C7H7CuNO6 (C2/c): calculated and measured properties

Volume: calculated: r²SCAN+rVV10 8.9 Å³/atom | lab: 9.90 Å³/atom (298 K, diffraction)